At the HSE06 level, Zn₂BeMgTe₄ (P3m1, #156) shows a computed energy gap of 2.6 eV.

Measurements on unstrained SiC (α, wurtzite, P63mc) find an electron mass of 0.6 m_e. According to LDA, 8H-silicon carbide ((11-20) biaxial strain, ε = -2.4%) has a me* of 0.38 m0.

At the rev-vdW-DF2 level, Sn5S6Te4 (P3m1) shows an enthalpy of formation of -0.3 eV atom⁻¹.

At the PBEsol level, CuCo₃Mo₃ (R3m, #160) (under 8 GPa) shows a net magnetic moment μ of 0.3 Bohr magnetons per atom.

At the PBEsol level, AgAlTe₂ (silver aluminum telluride) (Amm2, #38) shows a density of electronic states g(E) within roughly 0.4 eV on either side of the Fermi level of 0.182 states/eV per atom, a G_VRH of 12.46 GPa, a Hill-averaged Young's modulus of 34.33 GPa, a Poisson's ratio νH in the Hill approximation of 0.378, a polycrystalline longitudinal sound velocity of 3.447 km/s and a transverse sound velocity vt of the polycrystalline aggregate of 1.528 km/s.

At the MVS level, MnNiGe (P63/mmc) (spins up-up-down-down) shows a highest spin moment of any atom of 3.481 μ_B.

According to PBEsol, OsBaF₆ (R-3m, #166) has a lowest zone-centre optic mode frequency (negative when imaginary) of -28.60 cm-1.

In experiments on unstrained SnMn3 (hexagonal kagome, antiferromagnetic, P63/mmc), the bulk modulus is 64.5 GPa (single crystal, 300 K, resonant ultrasound spectroscopy). At the HSE06 level, SnMn₃ (Pm-3n, #223) (at the lattice parameters of V₃Sn) shows a bulk modulus of 158 GPa.

According to PBEsol, Sr2Ir (I4/mcm) has a density of electronic states g(E) within roughly 0.2 eV on either side of the Fermi level of 0.536 states/eV per atom, a total energy with respect to the Fm-3m structure of -30.05 meV atom⁻¹, a G_VRH of 22.04 GPa, a Hill-averaged Young's modulus of 56.85 GPa, a Poisson's ratio νH in the Hill approximation of 0.289 and a polycrystalline longitudinal sound velocity of 3.236 km/s.

At the PBEsol level, Sn₃AgNi₃ (Cm, #8) shows a computed energy gap of 0.0 eV.

At the vdW-DF3-opt2 level, ScBiCu₂Se₄ (I-42m, #121) shows a me* of 2.13 m0.

At the PBEsol level, TaGa₂SbO₈ (Cmmm, #65) (under 9 GPa) shows a V/N of 10 A^3/atom.

According to PBEsol, Ga2Al4N3As3 (P3m1) has a density of electronic states g(E) within roughly 0.4 eV on either side of the Fermi level of 0.116 states/eV per atom, a G_VRH of 38.45 GPa, a Hill-averaged Young's modulus of 102.0 GPa, an elastic stiffness coefficient c11 of 137.9 GPa, an elastic stiffness coefficient c12 of 76.67 GPa and an elastic stiffness coefficient c13 of 63.77 GPa.

At the r2SCAN level, AgCd2GaO4 (Fmm2) shows a density of electronic states g(E) within roughly 0.4 eV on either side of the Fermi level of 0.245 states/eV per atom.

At the r2SCAN level, Ge₃O₄ (Pbam, #55) (sheared by +2.25% between the [100] and [010] axes) shows an average nearest-neighbor distance ⟨dNN⟩ of 1.927 Å, a shortest center-to-vertex distance in the O coordination polyhedron of 1.897 Å and a first-shell O bond distance (max.) of 2.012 Å.

At the PBEsol level, Ga₂Mo₃ (P4/mbm, #127) (at the lattice parameters of Mo₃Al₂) shows a density of electronic states g(E) within roughly 0.2 eV on either side of the Fermi level of 0.757 states/eV per atom.

According to HSE06, ordered Si₀.₃₇₅Ge₀.₆₂₅ (R3m, #160) has a computed minimum direct band gap of 1.343 eV.

According to HISS, YGaSnSi (P4/mmm) (+1% biaxial strain in the (110) plane) has an energy relative to the unstrained structure of 2.282 meV atom⁻¹ and a mean in-plane normal stress in the tension-positive convention of 1.702 GPa.

According to PBEsol, TaNb3As2P2 (C2) (+3% biaxial strain in the (001) plane) has a V/N of 17 A^3/atom.

According to PBEsol, Mg₂TlCsSb₂ (P-3m1, #164) has a theoretical density of 5.351 g/cm³, an average nearest-neighbor distance ⟨dNN⟩ of 3.152 Å, a lattice parameter along the a axis of 5.002 Å, a c lattice constant of 9.014 Å and a Mg-site bond length averaged over the 3 nearest neighbours of 2.975 Å.

According to r2SCAN, WMnAg₂O₆ (R3, #146) has a me* of 2.80 m0.

At the optB88-vdW level, C₁₀H₂₀MgO₁₂ (P-1, #2) (under 0.5 GPa) shows a me* of 2.04 m0.

At the HSE06 level, MoP₂ (molybdenum diphosphide) (C2/m, #12) (-2.4% strain applied along the [001] axis) shows a density of electronic states g(E) within roughly 0.2 eV on either side of the Fermi level of 0.152 states/eV per atom, an energy relative to the unstrained structure of 8.484 meV atom⁻¹ and a σ (uniaxial, tension positive) of -8.150 GPa.

According to vdW-DF3-opt1, SnFeSc₃ (Pm-3m, #221) has a density of electronic states g(E) within roughly 0.2 eV on either side of the Fermi level of 0.730 states/eV per atom.